First-principles data

monoclinic YTaO₄ [C2/m, no. 12]; PBE0@PBE; theoretical direct band gap: 6.917 eV [observed: YTaO4 (C2/c): optical gap 5.0 eV (single crystal, absorption edge from Tauc plots of polarized transmittance)]
θ-Al₂O₃ [C2/m, no. 12]; HSE06@PBE; theoretical direct band gap: 6.676 eV [observed: Al2O3 (α, R-3c): band gap 8.8 eV (direct)]
orthorhombic Cd₂SnZnO₄ [Pmm2, no. 25], uniaxial strain ε = -0.5% along [001]; PBE+D3; theoretical direct band gap: 1.557 eV
MgScAlO4 [R3m]; PBE0; theoretical direct band gap: 6.626 eV